Simulation summary

Y6N3S2O [C2/m], on the lattice of Sc6N3S2O by r²SCAN+rVV10 → calculated band gap 0.00 eV
Au2In2Sb [P-3m1, trigonal], -1.5% uniaxial strain parallel to [11-20] by HSE06 hybrid DFT → calculated band gap 0.00 eV
In2AlBSb4 [P-42m] by r2SCAN meta-GGA → calculated band gap 0.00 eV
HfPd2P2 [P-3m1] by AM05 → calculated band gap 0.00 eV
La3In2Ga [P-3m1], -1.5% uniaxial strain along [11-20] by DFT-LDA → calculated band gap 0.00 eV
ZrWCoSi2 [I-4m2, tetragonal], under biaxial strain of +3% in the (110) plane by AM05 → calculated band gap 0.00 eV
Cs2PbF6 [P-3m1] by PBE0 → calculated band gap 6.73 eV
Nb3Mo3CuAl [R3, rhombohedral] by WC → calculated band gap 0.00 eV
PbMg2S2Se [Cmc2_1, orthorhombic] by DD-r²SCANH → calculated band gap 3.13 eV
MgNi2P2 [Fmmm, orthorhombic] by HSE06 hybrid DFT → calculated band gap 0.00 eV
BaAl2Se4 [Ama2, orthorhombic] by HSE06 hybrid DFT → calculated band gap 3.52 eV
AgAlS2 [P42/m] by r²SCAN0 → calculated band gap 4.96 eV; vs lab value: AgAlS2 (I-42d): band gap = 3.13 eV (single crystal, room-temperature gap)